{"formula": "TiAl2", "sg": "Cmmm, no. 65", "xc": "MACE-MPA-0 (machine-learned potential)", "cell volume per atom [Å^3/atom]": 15.8, "observed": "volume 16.09 Å³/atom (diffraction)"}